Computed values

Calculations on the (0 0 1) facet of α-tellurium dioxide (P4<sub>1</sub>2<sub>1</sub>2) (9.3 Å film) with DFT (PBEsol) yield a calculated lowest direct bandgap of 2.622 eV. As measured, bulk TeO2 (alpha-TeO2 (paratellurite), P41212) has a smallest direct gap of 3.79 eV (powder, diffuse reflectance spectroscopy).
With HSE06@PBE, we obtain for the (1 1 0) facet of zinc-blende aluminum phosphide (11.7 Å film) a calculated lowest direct bandgap of 2.493 eV. As measured, bulk AlP (zincblende, F-43m) has a smallest direct gap of 3.62 eV (300 K, excitonic gap, photoluminescence).